Ag4CuNiIn2 in Pmm2 | DFT (PBE) | ΔHf 0.0 eV atom⁻¹
LaAlO₃ in Imma, -2% isotropic strain within the (001) plane | PET-OMat-S (machine-learned potential) | elastic strain energy 11.45 meV per atom | ⟨σ∥⟩ (tension positive) -8.556 GPa
IrPt₂NiSi₄ in Pm, +0.75% isotropic strain within the (100) plane | MACE-MPA-0 (machine-learned potential) | elastic strain energy 1.516 meV per atom | ⟨σ∥⟩ (tension positive) 2.239 GPa
InCuGa₂O₄ in P-6m2 | DFT (PBE) | volume per atom 12 Å^3/atom
LiGaC in P6₃/mmc | DFT (PBEsol) | electron effective mass 0.27 mₑ
Ag₃Cu₃SnBi in Pmm2 | r²SCAN+D3(BJ) (remark: doubtful: it includes the strain energy of another functional's geometry) | ΔHf 0.2 eV atom⁻¹
SrMn₂BiO₆ in I4mm | r²SCAN+rVV10 | N(E) within ~0.2 eV of EF 0.110 states/eV per atom | spin polarization P close to the Fermi level 100 % | largest atomic spin magnetic moment 2.944 μ_B
Co₂Ge in Pnma, (010) in-plane biaxial strain of +2%, no out-of-plane cell relaxation | DFT (PBEsol) | N(E) within ~0.4 eV of EF 1.066 states/eV per atom | spin polarization P close to the Fermi level -29.80 % | largest atomic spin magnetic moment 0.731 μ_B | ⟨σ∥⟩ (tension positive) 8.200 GPa
AuInSe₂, free-standing 2D crystal | HSE06 hybrid DFT | calculated Eg 0.0 eV
Au₃Sn in Fm-3m, fixed Au₃Pb cell | PET-OMat-S (machine-learned potential) | lowest q = 0 optical phonon frequency ν_opt (minus sign if imaginary) 54.40 cm⁻¹
CsCl-type CoFe, at a pressure of 4.5 GPa | EAM (force field) (remark: without LO-TO splitting) | highest phonon wavenumber at q = 0 (without LO–TO splitting) 302 cm⁻¹
In3AlSb4 in Cm | PBE0 (remark: doubtful: the k-mesh, or the interpolation on it, may be too coarse) | calculated Eg 1.2 eV
Li₂TaNbO₆ in R3 | PW91 | calculated lowest direct bandgap 3.563 eV
Sc₄InN₅ in R-3m, +1.6% isotropic strain within the (0001) plane | BLYP | volume per atom 13 Å^3/atom
TaVN₂ in Pmm2, uniaxially strained by -3% along [100] | r2SCAN meta-GGA (remark: without LO-TO splitting) | highest phonon wavenumber at q = 0 (without LO–TO splitting) 651 cm⁻¹
BaSrZrSnO₆ in F-43m | DFT (PBE) (remark: doubtful) | reciprocal of the direction-averaged inverse hole effective mass 1.202 mₑ
SrPbHf₂O₆ in Pmm2 | HSE06 hybrid DFT | calculated Eg 4.6 eV
Cd₂SeTe in R-3m, uniaxially strained by +1.2% along [0001] | revPBE+D3(BJ) | volume per atom 25 Å^3/atom
TaWS₂Se₂ in P3m1 | r²SCAN+D3(BJ) | volume per atom 20 Å^3/atom
CuPt-ordered InGaSb₂ in R3m, uniaxially strained by -1% along [0001] | DFT (PBE) | volume per atom 33 Å^3/atom
AgCo in R-3m | vdW-DF2 (remark: doubtful: it includes the strain energy of another functional's geometry) | ΔHf 0.5 eV atom⁻¹
CsLiAu₂Cl₆ in I-4m2, at a pressure of 1.5 GPa | r2SCAN meta-GGA | a 7.181 Å | cell length c 10.55 Å | volumetric mass density 4.558 g/cm^3 | average distance from each atom to its closest neighbor 2.588 Å | min. Cs–1NN distance 3.605 Å | distance from Cs to its farthest first-shell neighbor 3.666 Å
NaBi in P4/mmm | PW91 | C33 47.69 GPa | C44 10.81 GPa | Poisson's ratio (Hill) 0.281 | polycrystalline longitudinal sound velocity 2.749 km s⁻¹ | transverse wave speed cT in a polycrystalline solid 1.518 km s⁻¹ | Debye temperature ΘD from the average sound velocity 163.6 K; vs experiment: Debye temperature = 140 K (tetragonal, calorimetric, low-temperature heat capacity)
Pb₂ZrSnO₆ in P4/mmm, fixed Pb₂TiSnO₆ cell | r²SCANh | calculated lowest direct bandgap 3.642 eV